Simulation summary

Formula, Theory, Volume [Å^3/atom], experimental value
AlB2-type LuB2, PBEsol, 10.9, volume = 11.26 Å³/atom (diffraction)